Calculated properties

[DFT-PBEsol] BaZnO2 (space group P3_121), -2.4% [0001] uniaxial strain: volume = 16.3 Å³/atom; vs experiment: unstrained BaZnO2 (P3121): volume = 17.00 Å³/atom (diffraction)
[r²SCAN+rVV10] SrTa2S5O (space group Cm), -1% [001] uniaxial strain: volume = 21.8 Å³/atom
[r²SCAN+D3(BJ)] Pt3TeSSe4 (space group Cm): density = 9.137 g/cm³, mean distance to the nearest neighbour = 2.491 Å, lattice constant a = 12.39 Å, lattice constant b = 3.749 Å, lattice constant c = 8.378 Å, β of the conventional cell = 97.72 °
[DFT-r2SCAN] ZrNi5 (space group Cmmm), +1.6% [010] uniaxial strain: volume = 12.1 Å³/atom
[r²SCAN+D4] Cd2Zn3S2Se3 (space group R3m) (remark: doubtful): static dielectric constant = 9.5
[DFT-HSE06] AgAuTe2 (space group P3m1) (remark: without LO-TO splitting): highest zone-center phonon frequency = 149 cm-1
[DFT-PBEsol] FePtF6 (space group R-3): volume = 13.0 Å³/atom
[TPSSh] 2H-YCuO2 (space group P63/mmc): calculated smallest direct gap = 3.783 eV
[DFT-PBEsol] Nb2V2Au3 (space group P3m1) (remark: not the ground state; doubtful: the cell and its end members may not have kept one structure): energy of mixing from Nb4Au3 and V4Au3 in the P6/mmm structure = 16.34 meV/atom
[SevenNet-0 (machine-learned potential)] MgYScPt2 (space group I-4m2): volume = 21.3 Å³/atom
[MN12-SX] CaBe2PAs (space group I4mm): calculated band gap = 1.22 eV
[DFT-PBEsol] CoPt5Cu6 (space group P-62m): volume = 13.1 Å³/atom
[DFT-HSE06] Ni3Sn4 (space group C2/m): lowest optical phonon at the zone centre (negative if imaginary) = 98.63 cm⁻¹
[PET-OMat-S (machine-learned potential)] BaMgSn (space group P4/nmm): volume = 33.7 Å³/atom
[MACE-MPA-0+D3(BJ) (machine-learned potential)] BaZnSbH (space group P3m1): lowest optical phonon at the zone centre (negative if imaginary) = 99.66 cm⁻¹
[PBEsol+SOC] Rb2AgF5 (space group P4/mmm): density of states within about 0.2 eV of the Fermi level = 0.665 states/eV per atom
[DFT-r2SCAN] AlBN2 (space group R3m), at 6 GPa: volume = 8.0 Å³/atom
[SevenNet-0 (machine-learned potential)] MgHg2ZnSe4 (space group R3m), +2.4% [0001] uniaxial strain: lowest optical phonon at the zone centre (negative if imaginary) = 22.42 cm⁻¹
[rVV10] galena (PbS) (space group Fm-3m), +3% [110] uniaxial strain: calculated smallest direct gap = 0.413 eV; vs experiment: unstrained PbS (rocksalt, Fm-3m): smallest direct gap = 0.41 eV (300 K)
[MACE-MPA-0 (machine-learned potential)] PtNi2Si4 (space group R-3m), at 6 GPa (remark: without LO-TO splitting): highest zone-center phonon frequency = 375 cm-1
[PET-MAD-S 1.6 (machine-learned potential)] BaSr3Pt2I2 (space group Pm): bulk modulus = 31 GPa
[PBEsol+SOC] Gd3Sc3TeO12 (space group R3): largest spin moment on one atom = 6.730 μB, largest orbital moment on one atom, in size = 0.015 μB
[MACE-MPA-0 (machine-learned potential)] Ta2TiNi (space group P4mm): formation energy = -0.08 eV/atom
[DFT-PBEsol] TiNbWCu (space group Pmmm): lowest optical phonon at the zone centre (negative if imaginary) = 122.7 cm⁻¹, electron-phonon coupling constant λ = 0.499, electrons' mean free path at 300 K = 4.647 nm